First-principles data

According to PET-MAD-S 1.6 (machine-learned potential), Ra2PbTeO6 (Fm-3m) has a bulk elastic modulus of 107 GPa.

According to HSE06, a neutral vacant sulfur site (site 3 of 4) in ordered GeS0.5Se0.5 (Cm, monoclinic) (48 atoms/cell) has a computed ε(lowest unoccupied) − ε(highest occupied) of 0.000 eV.

At the LDA level, the (001) surface of Cu2InSn (Pmmn, orthorhombic) (21.3 Å thick) shows a DOS within ~0.2 eV of E_F of 0.383 states/eV per atom.

At the rVV10 level, magnesium incorporated on the scandium sublattice (3-fold site) in Sc2Ge3S3Te3 (R3m, rhombohedral) (sublattice concentration 1/6) shows a length of lattice vector a of 3.965 Å, a cell parameter along the c axis of 63.04 Å, an average distance from the impurity site to the 3 nearest atoms of 2.472 Å and a volume change per atom of 0.157 %.

At the r²SCAN level, BaAu2GaAl (I-4m2) shows a volume per atom of 23.3 Å³ per atom.

According to GGA-PBEsol, lead incorporated on the tin sublattice in In4Sn (C2/m, monoclinic) (sublattice concentration 1/6) has a ΔE_sub of 0.26 eV.

According to LDA, the (100) surface of Li2SrAsH (Cmcm, orthorhombic) (6.3 Å thick) has a computed minimum direct band gap of 1.354 eV.

According to r²SCAN, BaPd2Al (Pmmn) has a DOS within ~0.2 eV of E_F of 0.346 states/eV per atom.

According to LAK, a neutral interstitial argon atom in Ba5SnS6 (C2/m, monoclinic) (36 atoms per supercell, pure elements as reference) (remark: doubtful: it includes the strain energy of another functional's geometry) has an E_form of 2.59 eV.

According to r²SCAN, lutetium incorporated on the yttrium sublattice (next to 2 Al, 10 Y and 1 Zn) in Y8ZnAl2 (P-1, triclinic) (sublattice concentration 1/24) has a DOS within ~0.4 eV of E_F of 0.957 states/eV per atom.

According to HISS, hafnium incorporated on the scandium sublattice in ScIrCoIn (F-43m, cubic) (sublattice concentration 1/8) has a DOS within ~0.4 eV of E_F of 0.420 states/eV per atom.

According to GGA-PBEsol, the (110) surface of Mo4Cr (I4/m, tetragonal) (9.7 Å thick) has a DOS within ~0.2 eV of E_F of 0.909 states/eV per atom.

According to r²SCAN, Fe2CoPt2Ni3 (P4mm, tetragonal) has a DOS within ~0.4 eV of E_F of 0.643 states/eV per atom, an electron spin polarization in an energy window around E_F of -51.97 % and a largest atomic spin magnetic moment of 3.229 μ_B.

According to LDA (VWN), Sb2S2Te (R-3m, rhombohedral) has an electron effective mass m* of 0.15 m₀.

At the r²SCAN level, the neutral cesium self-interstitial in Cs2SrPb2Se4 (C2/m, monoclinic) (27 atoms/cell) shows a greatest distance moved by any host atom of 0.744 Å.

At the r²SCAN level, the (110) surface of LaTaO4 (Cmc21) (11.4 Å film) shows an ionization energy of 5.92 eV.

At the GGA-PBEsol level, the (101) surface of LaCu2Zn4 (I4/mmm, tetragonal) (12.1 Å thick) shows a work function φ of 4.54 eV.

According to LDA, the neutral indium self-interstitial in InGa2B2As5 (Cm, monoclinic) (30 atoms per supercell, pure elements as reference) (remark: doubtful: it includes the strain energy of another functional's geometry) has an E_form of 1.04 eV.

At the LDA level, neutral silicon on the tellurium site in a sheet of Si2Te3 (silicon telluride) (30 atoms/cell) shows a work function φ of 4.78 eV.

At the LDA level, nickel incorporated on the iridium sublattice in skutterudite iridium triarsenide (sublattice concentration 1/8) (remark: doubtful: it includes the strain energy of another functional's geometry) shows a ΔE_sub of 1.31 eV.

According to SOGGA, the (100) surface of BaPd5Ga2 (Immm, orthorhombic) (9.9 Å thick) has a computed bandgap energy of 0.00 eV.

At the OFR2 level, a neutral vacant rhodium site in CaRh2O6 (P-31m, trigonal) (27 atoms per supercell, pure elements as reference) (remark: doubtful: it includes the strain energy of another functional's geometry) shows an E_form of 6.49 eV.

According to HSE06, carbon incorporated on the nitrogen sublattice (site 5 of 6) in TaMo7N8 (Cm, monoclinic) (sublattice concentration 1/16) (remark: doubtful: the cell isn't fully relaxed) has a ΔE_sub of 0.99 eV.

According to r²SCAN+rVV10, GeO2 (germanium dioxide) (C2/m, monoclinic) has a volume per atom of 9.7 Å³ per atom. Measurements on GeO2 (P42/mnm) find a volume of 9.26 Å³/atom (diffraction).